Task: estimate the r2SCAN+rVV10 result for HgCdBe3Se5 (Cc).
Answer: theoretical Eg^dir 2.12 eV

Q: What does HSE06+D3 give for SbAsSe3 (Pnma)?
A: The theoretical Eg^dir is 0.91 eV, the theoretical energy gap including spin-orbit interaction is 0.82 eV, the D_calc is 5.97 g/cm^3 and the energy above the convex hull of competing phases is 10 meV per atom.

Q: What does HSE06+D3 give for ScClF2 (Cmmm)?
A: The theoretical Eg^dir is 5.55 eV, the D_calc is 2.46 g/cm^3 and the energy above the convex hull of competing phases is 26 meV per atom.

Q: What does HSE give for Cs2InGaSe4 (C2)?
A: The theoretical Eg^dir is 3.25 eV and the theoretical energy gap including spin-orbit interaction is 3.13 eV.

Q: What does HSE give for ordered Sc0.2Al0.8N (R3m)?
A: The theoretical Eg^dir is 2.81 eV.
Experiment gives Sc0.2Al0.8N (wurtzite, P63mc) a band gap of 5.4 eV (film, optical absorption).

Q: What does HSE give for LiSrP (P6_3/mmc)?
A: The theoretical Eg^dir is 2.16 eV, the theoretical energy gap including spin-orbit interaction is 2.05 eV, the D_calc is 3.15 g/cm^3 and the energy above the convex hull of competing phases is -65 meV per atom.

Q: What does HSE give for Hf2TiSnO8 (P2)?
A: The theoretical Eg^dir is 5.04 eV and the theoretical energy gap including spin-orbit interaction is 4.97 eV.

Task: estimate the HSE result for K2Ag8MnAl5F28 (P2).
Answer: theoretical Eg^dir 3.25 eV and theoretical energy gap including spin-orbit interaction 3.20 eV

Q: What does HSE give for VO(AsO4) (P4/n)?
A: The theoretical Eg^dir is 3.90 eV and the theoretical energy gap including spin-orbit interaction is 3.78 eV.

Q: What does r2SCAN+U give for MgNi2O4 (Pmma)?
A: The theoretical Eg^dir is 1.09 eV.

Task: estimate the r²SCAN result for Sc3SbS6 (C2/m).
Answer: theoretical Eg^dir 2.19 eV

Q: What does HSEsol give for Ca3(PO4)2 (R-3m)?
A: The theoretical Eg^dir is 7.48 eV, the D_calc is 3.56 g/cm^3 and the energy above the convex hull of competing phases is 20 meV per atom.
In experiments on it, the density is 3.469 g/cm³ (γ (tuite structure), synthetic, X-ray density).

Task: estimate the HSE result for Sc2TeSe2 (Immm).
Answer: theoretical Eg^dir 2.06 eV and theoretical energy gap including spin-orbit interaction 1.16 eV

Task: estimate the HSE result for AlSbO4 (I4_1md).
Answer: theoretical Eg^dir 3.42 eV and theoretical energy gap including spin-orbit interaction 3.43 eV

Task: estimate the HSE06+D3 result for KSb (P3_221).
Answer: theoretical Eg^dir 1.49 eV, theoretical energy gap including spin-orbit interaction 1.28 eV, D_calc 3.65 g/cm^3 and energy above the convex hull of competing phases 94 meV per atom
Experiment gives KSb (LiAs type, P21/c) a density of 3.571 g/cm³ (single crystal, X-ray density, X-ray diffraction). Experiment gives KSb (P21/c) a band gap of 0.9 eV.

Q: What does HSE give for Zn5I2O12 (P312)?
A: The theoretical Eg^dir is 2.31 eV and the theoretical energy gap including spin-orbit interaction is 2.22 eV.

Task: estimate the HSE result for Li3Zn2SbO6 (C2/m).
Answer: theoretical Eg^dir 4.75 eV

Task: estimate the HSE result for K3LaF6 (Ia-3).
Answer: theoretical Eg^dir 8.10 eV

Q: What does r2SCAN+rVV10 give for Ba4GeTe2 (I-42d)?
A: The theoretical Eg^dir is 0.75 eV.

Q: What does HSE give for La2MgHfO6 (P2_1/c)?
A: The theoretical Eg^dir is 6.19 eV, the D_calc is 7.29 g/cm^3 and the energy above the convex hull of competing phases is 14 meV per atom.

Q: What does r²SCAN give for PrRhS3 (Pnma) (remark: 4f levels left out)?
A: The theoretical Eg^dir is 0.43 eV.

Q: What does HSE give for Sr2LaSb3O11 (Pn-3)?
A: The theoretical Eg^dir is 0.86 eV.

Task: estimate the HSE result for LaNdGa2O6 (P21/m) (remark: 4f levels left out).
Answer: theoretical Eg^dir 5.60 eV

Q: What does HSEsol give for CaSiAs2 (I-42d)?
A: The theoretical Eg^dir is 1.98 eV, the theoretical energy gap including spin-orbit interaction is 1.45 eV, the D_calc is 3.85 g/cm^3 and the energy above the convex hull of competing phases is 72 meV per atom.